Q: What does PBE give for ordered K1.5Rb0.5NiO2 (Amm2)?
A: The calculated band gap is 0.95 eV.

Task: estimate the HSE06@PBE result for a (010)-oriented surface of Zn2MgS3 (Cc) (d_slab = 17.2 Å).
Answer: electron affinity 2.93 eV

Task: estimate the LDA result for the Ag_Cu defect in CuP2 (P2_1/c) (1 in every 8 substituted) (remark: doubtful: it includes the strain energy of another functional's geometry).
Answer: substitution energy 0.57 eV

Q: What does vdW-DF-cx give for the P_Se defect (site 1 of 3) in ordered In0.25Ga0.75Se0.75S0.25 (P3m1) (1 in every 12 substituted) (remark: doubtful: it includes the strain energy of another functional's geometry)?
A: The substitution energy is 1.51 eV.

Q: What does PBE give for the F_O defect (next to 1 Ir and 2 Ti) in IrTiO4 (Pmmm) (1 in every 16 substituted)?
A: The substitution energy is -0.39 eV.

Task: estimate the HSE06@PBE result for WTe2 (R3m).
Answer: calculated band gap 1.26 eV
Experiment gives WTe2 (1T' monolayer, Pmn21) a band gap of 0.06 eV (monolayer, film, ARPES).

Q: What does PBEsol give for a (001)-oriented surface of Cu (Fm-3m) (d_slab = 14.3 Å)?
A: The work function is 4.67 eV.
In the lab, it shows a work function of 4.6 eV (single crystal, (001) face).

Task: estimate the PBE result for FeB-type ZrGe.
Answer: lattice constant a 7.097 Å, lattice constant b 3.939 Å, lattice constant c 5.419 Å, density 7.185 g/cm³, mean distance to the nearest neighbour 2.711 Å and shortest distance between two atoms 2.671 Å

Task: estimate the LDA result for the (110) surface of stishovite (SiO2) (P42/mnm) (14.8 Å film).
Answer: calculated band gap 3.75 eV
Measurements on bulk SiO2 (P42/mnm) find an optical gap of 8.75 eV (single crystal, 290 K, optical absorption threshold).

Task: estimate the PBEsol result for Fe4Cr3 (C2/m).
Answer: lattice constant a 8.365 Å, lattice constant b 3.988 Å, lattice constant c 4.640 Å, density 8.206 g/cm³, mean distance to the nearest neighbour 2.383 Å and β of the conventional cell 97.29 °

Q: What does HSE06@PBE give for a (10-10)-oriented surface of wurtzite BP (P6_3mc) (d_slab = 8.3 Å)?
A: The calculated smallest direct gap is 2.558 eV.
Measurements on BP (F-43m) find a smallest direct gap of 4.25 eV (film, photo- and electroreflectance).

Q: What does PW91 give for ordered AgAl0.5Ga0.5Te2 (I-4)?
A: The mean electron effective mass is 0.07 m_e.

Task: estimate the LDA result for a (10-10)-oriented surface of PtNi (R-3m) (d_slab = 5.4 Å).
Answer: density of states within about 0.2 eV of the Fermi level 1.850 states/eV per atom, spin polarisation near the Fermi level -44.24 % and largest spin moment on one atom 0.778 μB

Task: estimate the PBE result for a (110)-oriented surface of fluorite-type CuAl2 (d_slab = 4.1 Å).
Answer: work function 4.46 eV

Q: What does rSCAN give for the neutral B_i defect in LaB6 (Pm-3m) (28-atom host supercell, B-rich regime) (remark: doubtful: it includes the strain energy of another functional's geometry)?
A: The formation energy is 4.30 eV.

Q: What does PBE+D3(BJ) give for SnHfS3Se (Cm)?
A: The formation energy is -1.00 eV/atom.

Q: What does PBEsol give for SnC (P6_3mc)?
A: The lattice constant a is 3.556 Å and the lattice constant c is 11.63 Å.

Task: estimate the HSE06@PBE result for a (001)-oriented surface of ZnS (P4_2/mnm) (d_slab = 3.8 Å).
Answer: calculated band gap 4.37 eV
Measurements on bulk ZnS (phase not stated) find a band gap of 3.6 eV (bulk).

Task: estimate the LDA result for the (111) surface of L12 Fe3Pt (Pm-3m) (8.5 Å film) (remark: doubtful).
Answer: net magnetic moment 2.05 μB/atom

Q: What does RPBE give for a (110)-oriented surface of beta-Sn (d_slab = 8.2 Å)?
A: The work function is 4.21 eV.
When Sn (I41/amd) is measured, the work function is 4.28 eV (photoelectric).

Task: estimate the PBEsol result for AlIn2ScO6 (R3).
Answer: bulk modulus 181 GPa

Task: estimate the LDA result for a neutral Hg vacancy in HgIn (R-3m) (32-atom cell, Hg-rich) (remark: doubtful: it includes the strain energy of another functional's geometry).
Answer: formation energy 0.61 eV

Q: What does PBEsol give for a film with its surfaces parallel to the (100) planes of Co2ThAs2 (roughly 8 angstroms thick, using the ordered phase's crystallographic axes)?
A: The lattice constant a is 4.134 Å, the lattice constant b is 9.240 Å, the mean distance to the nearest neighbour is 2.414 Å and the height between the outermost atoms is 6.807 Å.

Q: What does MACE-MPA-0+D3(BJ) (machine-learned potential) give for ordered BiSb3Se0.5S2.5Te3 (Pm)?
A: The volume is 28.3 Å³/atom.